DFT results

HSE06+D3 gives A15 Nb3Sn (space group Pm-3n) a V/N of 17.6 Å^3/atom. As measured, it has a volume of 18.49 Å³/atom (diffraction).

MS2 predicts that double perovskite Cs2NaFeCl6 (space group Fm-3m) has a Fe spin moment of 4.00 μ_B. When it is measured, the ordered moment is 3.4 μB (for Fe, 1.5 K, neutron powder diffraction).

vdW-DF-cx predicts that cubic YbAs (space group Fm-3m) has a compression modulus of 66 GPa. When YbAs (Fm-3m) is measured, the bulk modulus is 85 GPa (295 K, synchrotron powder X-ray diffraction under pressure).

r2SCAN-L gives V2AlC MAX phase (space group P63/mmc) a V/N of 11.8 Å^3/atom.

RPBE gives thenardite (Na2SO4) a cell length a of 6.059 Å, a cell parameter along the b axis of 10.226 Å and a c-axis length of 12.743 Å. Experimentally, it has a = 5.86 Å (oF56, on the paper's own axes).

LAK gives cubic NbRh3 (space group Pm-3m) an elastic stiffness c33 of 369 GPa, an elastic stiffness c44 of 170 GPa and an elastic stiffness c66 of 170 GPa.

r²SCAN gives Heusler Pd2TiSn (space group Fm-3m) a cell length a of 6.418 Å. In the lab, Pd2TiSn (Fm-3m) shows a = 6.335 Å (cubic MnCu2Al-type full Heusler, 300 K, powder XRD).

BLYP predicts that β-brass (CuZn) (space group Pm-3m) has a compression modulus of 92 GPa. When CuZn (Pm-3m) is measured, the bulk modulus is 116.2 GPa (298 K, adiabatic).

PBE0 gives spinel Co3O4 a Co spin moment of 2.48 μ_B. In the lab, it shows an ordered moment of 3.02 μB (normal spinel, for Co).

optB86b-vdW gives ErAu2 (space group I4/mmm) a cell length a of 3.676 Å and a c-axis length of 8.939 Å. Measurements on it find a = 3.665, c = 8.932 Å (CaC2 type).

G₀W₀@PBE gives orthorhombic CsGeB3O7 (space group Pna2_1) (at the r²SCAN equilibrium geometry) a computed smallest direct band-gap energy Eg,dir of 8.00 eV. In the lab, it shows a band gap of 5.76 eV.

revTPSS predicts that orthorhombic Be4Si2O7(OH)2 (space group Cmc2_1) has a compression modulus of 65 GPa. In the lab, it shows a bulk modulus of 70 GPa (bertrandite, single crystal, isothermal, static compression).

r2SCAN with spin-orbit coupling predicts that half-Heusler ZrNiSn (space group F-43m) (on the r2SCAN structure) has a computed energy band gap of 0.61 eV. When it is measured, the band gap is 0.66 eV (half-Heusler, single crystal, ARPES).

evGW0 gives tetragonal Na3MoO4Cl (space group P4/nmm) (at the r²SCAN equilibrium geometry) a computed smallest direct band-gap energy Eg,dir of 8.06 eV.

revPBE+D3 predicts that rock-salt PrAs has a cell length a of 5.996 Å. In experiments on it, a = 6.009 Å (NaCl type).

rVV10 gives Mg7Si4O14(OH)2 (space group C2) a computed smallest direct band-gap energy Eg,dir of 4.21 eV.